Computed values

LDA predicts that chair graphane (CH) (+1.5% [11-20]/[1-100] shear strain) has an energy relative to the unstrained cell of 1.144 meV/atom and a shear stress of 4.034 GPa.
PBE gives RuNiGe2 (P21) (remark: doubtful) a density of states within about 0.2 eV of the Fermi level of 0.192 states/eV per atom.
Experimentally, HfGe (Pnma) has a band gap of 0 eV (metallic, no gap). HSE06 gives HfGe (F-43m) (remark: doubtful: the step to a band edge, which was taken from another method's bands, may not hold here) a calculated band gap of 0.72 eV.
LDA predicts that trigonal Te (P3121) (+1.5% shear strain between [1-100] and [11-20]) has an energy relative to the unstrained cell of 0.478 meV/atom and a shear stress of 0.334 GPa.